Simulation summary

With DFT (LDA), we obtain for hcp Mg in P63/mmc, no. 194 (biaxial ε_∥ = -3.6%, (11-20) plane) (remark: doubtful) a mean Fermi velocity ⟨v_F⟩ of 9.771 10⁵ m/s. Calculations on TiTaAl2 in C2/m with DFT-PBEsol (remark: doubtful: it includes the strain energy of another functional's geometry) yield a ΔH_f of -0.34 eV/atom. With DFT-PBEsol, we obtain for In4TeSeS2 in Pm, no. 6 a harmonic mean of the directional hole effective masses of 0.359 m_e. With DFT-PBE, we obtain for cubic perovskite LaAlO3 (biaxial ε_∥ = -1%, (001) plane) (remark: without LO-TO splitting) a top zone-centre optical mode of 681 cm⁻¹. Calculations on NiAs-type MoN in P63/mmc (-1.6% biaxial strain in the (11-20) plane) with DFT-PBEsol yield an ε_⊥ (normal to the (11-20) plane) of 1.349 %. With PBE+D3(BJ), we obtain for AlBiO3 (aluminum bismuth oxide) in R-3, no. 148 (biaxial ε_∥ = +1.2%, (0001) plane) an average volume per atom of 14.0 Å³/atom. Calculations on Mg3ZnSi2O8 in R-3m (+1.6% biaxial strain in the (0001) plane) with SevenNet-0 (machine-learned potential) yield an elastic strain energy of 5.485 meV/atom and a mean in-plane stress (negative in compression) of 5.487 GPa. With DFT-PBE, we obtain for HfZrO4 (hafnium zirconium oxide) in I41/a, no. 88 (remark: doubtful: it includes the strain energy of another functional's geometry) a relative total energy (Pmmn phase taken as zero) of -0.52 meV/atom. Calculations on AlBa2NbO6 (aluminum barium niobium oxide) in P4/mmm, no. 123 with DFT-HSE06 yield a theoretical smallest valence-to-conduction band gap at the same k-point of 2.018 eV. With DFT-PBEsol, we obtain for the Ta-Nb-Ru compound TaNbRu2 in P4/mmm, no. 123 (biaxial ε_∥ = -1.6%, (001) plane) an average DOS within approximately ±0.2 eV of the Fermi level of 0.834 states/eV per atom, a mean Fermi velocity ⟨v_F⟩ of 4.178 10⁵ m/s and a mean in-plane stress (negative in compression) of -4.798 GPa. With DFT (LDA), we obtain for NbMoS2Se2 in P3m1, no. 156 (remark: doubtful: it includes the strain energy of another functional's geometry) a ΔH_f of -0.98 eV/atom. With DFT-HSE06, we obtain for ScYAl2N4 (scandium yttrium aluminum nitride) in Pm, no. 6 (lattice parameters set to ScInAl2N4 values) a theoretical E_g of 3.58 eV. With DFT-PBE, we obtain for LaTiO3 in P-3m1 a mass per unit volume of 5.829 g/cm^3, a mean nearest-neighbour (NN) spacing of 2.181 Å, a unit cell dimension a of 3.693 Å, a c-axis lattice parameter of 11.32 Å and an average distance from the Ti site to its 4 nearest neighbors of 2.112 Å. With DFT (LDA), we obtain for AuSb2 in Fm-3m an average volume per atom of 25.7 Å³/atom. As measured, AuSb2 (Fm-3m) has a volume of 24.57 Å³/atom (diffraction). Calculations on LaSb2 (lanthanum antimonide) in Cmce, no. 64 (biaxial ε_∥ = -2.4%, (001) plane) with DFT-PBEsol yield a unit cell dimension a of 6.171 Å, a cell length b of 6.056 Å, a c-axis lattice parameter of 18.57 Å, a mass per unit volume of 7.319 g/cm^3, a mean nearest-neighbour (NN) spacing of 2.998 Å and a smallest first-neighbour distance of antimony of 2.810 Å. Experimentally, LaSb2 (Cmce) has a = 6.32, b = 6.17, c = 18.57 Å (powder, 300 K, X-ray diffraction, on the paper's own axes). With DFT-PBE, we obtain for ZrSi3O8 in C2/m, no. 12 a ΔH_f of -2.62 eV/atom. With r²SCAN+rVV10, we obtain for 2H-WSe2 (biaxial ε_∥ = +3%, (0001) plane) an average volume per atom of 21.6 Å³/atom. Measurements on unstrained WSe2 (P63/mmc) find a volume of 20.26 Å³/atom (diffraction). With DFT-PBE, we obtain for TaWN2 in Pmm2 (+3% biaxial strain in the (010) plane, other dimensions held) an average DOS within approximately ±0.2 eV of the Fermi level of 0.447 states/eV per atom, a mean Fermi velocity ⟨v_F⟩ of 4.638 10⁵ m/s, an elastic strain energy of 48.54 meV/atom and a mean in-plane stress (negative in compression) of 22.85 GPa. With GFN1-xTB (tight binding), we obtain for wurtzite SiGe (biaxial ε_∥ = -2.4%, (0001) plane) an average volume per atom of 22.4 Å³/atom. Calculations on AlBNSb in Pmm2 (at 3 GPa) with PBE+D3(BJ) yield an average DOS within approximately ±0.2 eV of the Fermi level of 0.234 states/eV per atom. Calculations on LiMgAuSn in F-43m with DFT-r2SCAN yield a frequency of the lowest Γ-point optical mode (negative values denote imaginary frequencies) of 102.1 cm⁻¹. With BLYP, we obtain for TaC (tantalum carbide) in P-6m2, no. 187 (lattice parameters set to MoC values) (remark: without LO-TO splitting) a top zone-centre optical mode of 568 cm⁻¹. Calculations on the Be-Gd-Pd compound Be15Gd6Pd8 in Fm-3m, no. 225 with PBE+U yield a largest local spin magnetic moment μ_spin of 6.990 μB. With PET-OMat-S (machine-learned potential), we obtain for InGa2Sb3 (indium gallium antimonide) in P63mc, no. 186 a C44 of 19.45 GPa, a Hill-averaged Poisson ratio of 0.263, a H_V (empirical estimate) of 3.412 GPa, a polycrystalline longitudinal sound velocity of 3.635 km/s, a transverse acoustic velocity v_T in polycrystalline form of 2.061 km/s and a Debye temperature Θ_D from the average sound velocity of 214.4 K. With DFT-PBE, we obtain for Hf2MoN3 in Immm a mass per unit volume of 12.14 g/cm^3, a mean nearest-neighbour (NN) spacing of 2.220 Å, a unit cell dimension a of 3.155 Å, a cell length b of 4.487 Å, a c-axis lattice parameter of 9.562 Å and an average distance from the Hf site to its 6 nearest neighbors of 2.230 Å. With DFT (LDA), we obtain for the Ba-Gd compound BaGd in Pm-3m, no. 221 (biaxial ε_∥ = -1%, (001) plane) a theoretical E_g of 0.00 eV. With DFT-PBEsol, we obtain for Ta4Nb3C7 (tantalum niobium carbide) in R-3m, no. 166 (biaxially strained by +3% in the (0001) plane, cell otherwise fixed) a mean nearest-neighbour (NN) spacing of 2.257 Å, a smallest first-neighbour distance of carbon of 2.244 Å and a d_max from C to its first coordination shell of 2.285 Å. With DFT-PBEsol, we obtain for InAl3O6 (indium aluminum oxide) in Cm, no. 8 (lattice parameters set to GaAl3O6 values) an average electron effective mass of 0.36 m_e. With DFT-PBE, we obtain for a sheet of ScBCO a harmonic mean of the directional hole effective masses of 0.406 m_e. With PET-OMat-S+D3(BJ) (machine-learned potential), we obtain for wurtzite MgS a shear modulus (VRH average) of 16.39 GPa, a Young's modulus E in the Hill approximation of 45.06 GPa, a Hill-averaged Poisson ratio of 0.375, a polycrystalline longitudinal sound velocity of 6.234 km/s, a transverse acoustic velocity v_T in polycrystalline form of 2.790 km/s and a Debye temperature Θ_D from the average sound velocity of 333.3 K. Calculations on In2TeS in Fmmm, no. 69 (+0.8% [001] uniaxial strain) with DFT-r2SCAN yield an average volume per atom of 30.3 Å³/atom. With DFT-PBE, we obtain for the Fe-Cu compound FeCu in P4/mmm, no. 123 an average DOS within approximately ±0.2 eV of the Fermi level of 0.643 states/eV per atom, a DOS spin polarization near E_F of -29.52 % and a largest local spin magnetic moment μ_spin of 2.428 μB. In the lab, Fe0.5Cu0.5 (alloy, Fm-3m) shows an ordered moment of 2.35 μB (for Fe, low-temperature saturation magnetization).